DFT results

formula; space group; case; theory; remark; result; experiment
Ta2TiNi; P4mm; -; PBEsol; without LO-TO splitting; highest zone-center phonon frequency 248 cm⁻¹; -
Nb₂V₂C₃; R3m; -; r2SCAN; -; "lattice constant a 3.058 Å; lattice constant c 28.95 Å; density 6.880 g/cm³; mean distance to the nearest neighbour 2.110 Å"; -
Hf2S4BrCl3; P1; -; rVV10; -; formation energy -1.5 eV per atom; -
MoOBr₂I₂; C2/m; -; LAK; -; density of states within about 0.2 eV of the Fermi level 0.284 states/eV per atom; -
BaGaGe; P6̄m2; fixed BaAuGe cell; OFR2; -; "density of states within about 0.2 eV of the Fermi level 0.521 states/eV per atom; mean Fermi velocity 5.238 10⁵ m/s"; -
Mg2AlNbO6; Fm-3m; -; r²SCAN+rVV10; doubtful; hole mass (harmonic mean over directions) 1.376 m_e; -
Zn₂Si₂Bi₃Sb; C2; -; r2SCAN; -; lowest optical phonon at the zone centre (negative if imaginary) 40.07 cm⁻¹; -
Al3Y; Pm-3m; on the lattice of Mg3Y; HSE06; without LO-TO splitting; highest zone-center phonon frequency 174 cm⁻¹; -
MgTa₃B₈; P6/mmm; -; PET-OMat-S (machine-learned potential); -; "shear modulus (Hill average) 173.1 GPa; Young's modulus (Hill average) 419.3 GPa; elastic constant C11 564.6 GPa; elastic constant C12 63.59 GPa; elastic constant C13 142.7 GPa; elastic constant C33 368.0 GPa"; -
Pb4Hg2S3Se3; C2/m; -; r2SCAN; -; volume 26 Å³ per atom; -
CuAu-ordered GaAlAs₂; P4̄m2; external pressure of 4 GPa; PBEsol; -; "lowest optical phonon at the zone centre (negative if imaginary) 75.03 cm⁻¹; mean lattice thermal conductivity at 300 K 38.16 W/(m K); lattice thermal conductivity across the c axis at 300 K 38.66 W/(m K); mean lattice thermal conductivity at 300 K with a single isotope of each element 38.65 W/(m K)"; Al0.5Ga0.5As (alloy, F-43m) at ambient pressure: thermal conductivity 11 W/(m K) (alloy)
MgZn5Te6; P-31m; -; LDA; -; volume 23 Å³ per atom; -
LiZnPO₄ (lithium zinc phosphate); I4̄; -; r2SCAN; -; formation energy -2.4 eV per atom; -
ZrAuLi₂; Pmm2; -; r2SCAN; -; formation energy -0.2 eV per atom; -
CdPtH₆; R3̄; -; SevenNet-l3i5 (machine-learned potential); -; formation energy 0.1 eV per atom; -
Mg2CdO3; P-3m1; at 6 GPa; PET-OMat-S (machine-learned potential); -; "mean lattice thermal conductivity at 300 K 10.28 W/(m K); lattice thermal conductivity across the c axis at 300 K 11.42 W/(m K); lattice thermal conductivity along the c axis at 300 K 8.009 W/(m K); mean lattice thermal conductivity at 300 K with a single isotope of each element 10.64 W/(m K)"; -
Ba4PbO5; I4; +3% biaxial strain in the (001) plane, other dimensions held; PBEsol; -; computed band gap 2.5 eV; -
Ni2SiO4; Fd-3m; +1.5% biaxial strain in the (111) plane; HSE06; -; volume 9 Å³ per atom; unstrained Ni2SiO4 (Fd-3m): volume 9.30 Å³/atom (293 K, diffraction)
AuGaTe₂; I4̄2d; -; PBEsol; -; formation energy -0.2 eV per atom; -
PbCd₅Te₅S; R3; -; PBEsol; -; bulk modulus 37 GPa; -
TaIrPtZn; I4̄m2; -; PET-OMat-S (machine-learned potential); -; bulk modulus 232 GPa; -
Ba₂CuAuO₄; C2/m; -; PBEsol; -; formation energy -1.6 eV per atom; -
Sr₂HgF₆; Immm; -; PBEsol; doubtful; hole mass (harmonic mean over directions) 3.319 m_e; -
FrLuO₂; P6₃/mmc; -; r²SCAN+D3(BJ); -; formation energy -2.8 eV per atom; -